How well do first-principles methods describe NbCl4F (P-1)?

### Volume
| source | value | notes |
|---|---|---|
| r2SCAN+rVV10 | 25.52 Å³/atom | calculated |
| measured | 26.99 Å³/atom | diffraction |